Calculated properties

Crystal & Symmetry & System & observed & Functional & Remark & Result \\
\hline
MgSeTeZn & R3m, no. 160 & - & - & GGA-PBEsol & - & directionally averaged hole effective mass (harmonic mean) 0.248 m0; G$_{Hill}$ 18.26 GPa; Hill Young's modulus E$_H$ 48.67 GPa; elastic modulus C$_{11}$ 81.09 GPa; elastic modulus C$_{12}$ 37.04 GPa \\
Sc3Al2N5 & C2/m & - & - & PET-OMAD-S (machine-learned potential) & - & compression modulus 213 GPa \\
AuCuO$_2$ & R$\bar{3}$m, no. 166 & - & - & GGA-PBE & - & density of states within about 0.2 eV of the Fermi energy 0.497 states/eV per atom; Fermi velocity averaged over the Fermi surface 3.243 10⁵ m/s \\
Ag$_2$NaPS$_4$ & P$\bar{4}$2$_1$m, no. 113 & - & - & PBE+D4 & - & average volume per atom 22.5 A^3/atom \\
Mg$_2$O$_5$Zn$_3$ & Imm2, no. 44 & biaxially strained by -2.25% in the (001) plane, cell otherwise fixed & - & GGA-PBEsol & - & E$_{strain}$ 11.83 meV/atom; mean in-plane normal stress in the tension-positive convention -7.120 GPa \\
Mo2SSe2Te & P3m1 & at 8 GPa & - & PBE+D3(BJ) & without LO-TO splitting & top zone-centre optical mode 445 cm-1 \\
BNi$_6$Si$_2$ & P$\bar{6}$2m, no. 189 & [0001] axis strained uniaxially by +1.6% & - & r2SCAN meta-GGA & - & density of states within about 0.2 eV of the Fermi energy 0.409 states/eV per atom \\
CuLaOSe & P4/nmm, no. 129 & - & band gap = 2.8 eV (powder, diffuse reflectance absorption edge) & r²SCANh & - & calculated bandgap 2.67 eV \\
CoNiO$_4$ & - & nanosheet, uniaxial ε = -1% along the shortest lattice translation & - & GGA-PBEsol & - & density of states within about 0.2 eV of the Fermi energy 0.431 states/eV per atom; spin polarization near E$_F$ -93.99 %; largest on-site spin moment 0.716 μ_B; E$_{strain}$ 1.024 meV/atom; uniaxial stress (tension positive) -1.432 N/m \\
SSeSn & C2/m, no. 12 & [010] axis strained uniaxially by -2% & SSeSn (alloy, P-3m1): band gap = 1.59 eV (nanostructure, diffuse reflectance) & PBE+D3(BJ) & - & calculated bandgap 0.57 eV \\
Ga$_2$N$_6$Sc$_3$Y & Pmm2, no. 25 & in the unit cell of YSc$_3$In$_2$N$_6$ & - & GGA-PBE & - & mean nearest-neighbour (NN) spacing 2.218 Å; average distance from the Ga site to its 6 nearest neighbors 2.323 Å \\
Co$_9$Fe & P$\bar{6}$m2, no. 187 & - & - & SevenNet-0 (machine-learned potential) & - & formation energy 0.04 eV/atom \\